We ran LDA on Ga$_3$AlAsP$_2$Sb (Pm) (remark: doubtful: it includes the strain energy of another functional's geometry) and found that its E − E(Pmm2 ordering) is -11.58 meV atom⁻¹. When CdCuO$_2$ (R3m) is calculated with PBE (remark: doubtful), the shortest bond length from Cu to its first coordination sphere is 1.972 Å. We ran PBEsol on triiron silicide (Pm$\bar{3}$n) and found that its B$_0$ is 200 GPa. When carbon dioxide (P6$_2$22) is calculated with GW (G0W0 from PBEsol), the computed direct gap E$_g$,dir is 9.390 eV. When ZrMo$_3$N$_4$ (P$\bar{3}$m1) (at 9 GPa) is calculated with r2SCAN, the volume is 10 A^3/atom. When NdCoAuSi$_3$ (P$\bar{6}$m2) is calculated with PBE (remark: not the ground state), the a is 5.391 Å, the unit-cell edge length c is 3.951 Å, the density is 8.089 g cm⁻³ and the average nearest-neighbor distance ⟨d$_{NN}$⟩ is 2.577 Å. When Be$_4$I$_5$Br$_3$ (P1) is calculated with PBE+D3(BJ), the electron band mass is 0.91 mₑ. In experiments on unstrained SiSe2 (Ibam), the volume is 28.28 Å³/atom (diffraction). We ran r2SCAN+D3(BJ) on silicon diselenide (Ibam) (+1.5% biaxial strain in the (100) plane) and found that its volume is 28 A^3/atom. We ran PBEsol on BaSrTi2O6 (P4/mmm) (+1% uniaxial strain along [001]) and found that its strain energy is 0.975 meV atom⁻¹ and its σ (uniaxial, tension positive) is 2.667 GPa. When Lu$_2$AgTl (Fm$\bar{3}$m) (at 6 GPa) is calculated with PET-MAD-S 1.6 (machine-learned potential), the volume is 22 A^3/atom. Experiment gives unstrained Sn6SiO8 (P63mc) a volume of 18.77 Å³/atom (diffraction). When Sn6SiO8 (P63mc) (-0.8% biaxial strain in the (0001) plane) is calculated with PBEsol, the volume is 18 A^3/atom. We ran PBE on cubic perovskite lead metastannate (remark: doubtful) and found that its m$_h$* (harmonic average over directions) is 1.871 mₑ. When Mg$_2$SnSiO$_6$ (R3) is calculated with r2SCAN+D3(BJ), the volume is 10 A^3/atom. When MoWO$_4$ (Pc) is calculated with SevenNet-l3i5 (machine-learned potential) (remark: doubtful: it relaxed to a cell whose proportions differ from the given one's by over 8%), the Hill shear modulus is 53.53 GPa, the Young's modulus (Voigt–Reuss–Hill average) is 148.2 GPa, the Poisson's ratio (Voigt–Reuss–Hill average) is 0.384, the polycrystalline longitudinal elastic wave velocity v$_l$ is 5.922 km s⁻¹, the v$_t$ (polycrystal) is 2.567 km s⁻¹ and the elastic Debye temperature θ$_D$ is 380.1 K. Measurements on La3Tl (Pm-3m) find a volume of 32.39 Å³/atom (diffraction). We ran LDA+U on La$_3$Tl (Pm$\bar{3}$m) and found that its volume is 30 A^3/atom. We ran rev-vdW-DF2 on SnGe$_3$Se$_3$Te (Pm) and found that its m$_h$* (harmonic average over directions) is 0.249 mₑ, its Hill shear modulus is 15.00 GPa, its Young's modulus (Voigt–Reuss–Hill average) is 38.03 GPa and its Poisson's ratio (Voigt–Reuss–Hill average) is 0.268. When W$_3$VS$_8$ (Imm2) (-0.5% uniaxial strain along [100]) is calculated with GFN1-xTB (tight binding), the volume is 16 A^3/atom. Measurements on TmCd (Pm-3m) find a volume of 24.21 Å³/atom (diffraction). When TmCd (Pm-3m) is calculated with PBE+D3+U, the volume is 26 A^3/atom. We ran PBEsol on LiMgP (Pnma) and found that its lowest q = 0 optical phonon frequency ν$_{opt}$ (minus sign if imaginary) is 134.9 1/cm. We ran LDA on Ge$_2$Ga$_2$Se$_5$ (P$\bar{3}$m1) and found that its lowest q = 0 optical phonon frequency ν$_{opt}$ (minus sign if imaginary) is -57.28 1/cm. Experimentally, Ta (Im-3m) has a density of 16600 kg/m³ (at STP). We ran PBEsol on tantalum metal (Fm$\bar{3}$m) and found that its density is 16.50 g cm⁻³, its average nearest-neighbor distance ⟨d$_{NN}$⟩ is 2.953 Å, its a is 4.177 Å and its shortest interatomic distance involving Ta is 2.953 Å. When CdHgSTe (P3m1) is calculated with PBE, the a is 4.457 Å, the unit-cell edge length c is 7.287 Å, the density is 6.260 g cm⁻³, the average nearest-neighbor distance ⟨d$_{NN}$⟩ is 2.647 Å, the shortest bond length from Cd to its first coordination sphere is 2.550 Å and the maximum first-shell Cd–neighbour separation r$_{max}$ is 2.804 Å. In the lab, Fe (Fm-3m) shows a bulk modulus of 127 GPa (fcc, zero-pressure term of linear pressure fit, synchrotron X-ray diffraction). We ran PBE+rVV10L on fcc iron (Fm$\bar{3}$m) and found that its B$_0$ is 217 GPa. Experimentally, MnB (Pnma) has a band gap of 0 eV (a metal, no gap). When FeB-type manganese monoboride (Pnma) is calculated with MS2, the computed electronic band gap is 0.0 eV. When a sheet of In$_4$Te$_2$SeS (+1.5% uniaxial strain along a shortest lattice vector) is calculated with LDA (remark: doubtful), the EA is 4.7 eV. We ran r2SCAN on a sheet of copper tungsten sulfide (remark: without LO-TO splitting) and found that its highest-frequency Γ mode without LO–TO splitting is 459 1/cm. When HfSiC$_2$ (R3m) is calculated with GW (G0W0 from PBE), the computed electronic band gap is 1.7 eV. We ran MACE-MPA-0 (machine-learned potential) on HfZr$_3$O$_8$ (Cmmm) and found that its ΔH$_f$ is -3.5 eV/atom. When SbI$_3$Cl$_8$ (P$\bar{1}$) is calculated with r2SCAN+D3(BJ)-ATM, the computed electronic band gap is 1.4 eV. We ran PBE+D3(BJ) on W$_2$SSe$_3$ (P3m1) and found that its density is 9.171 g cm⁻³, its average nearest-neighbor distance ⟨d$_{NN}$⟩ is 2.494 Å, its a is 3.248 Å, its unit-cell edge length c is 12.62 Å and its ⟨d$_{NN}$⟩ (W site, 6-fold coordination) is 2.504 Å. In experiments on CdSe (P63mc), the band gap is 1.75 eV (298 K). We ran LDA on wurtzite cadmium selenide and found that its computed direct gap E$_g$,dir is 0.616 eV. We ran PBEsol on δ′-dititanium nitride (+0.75% biaxial strain in the (001) plane) and found that its strain perpendicular to the (001) plane is -0.435 %.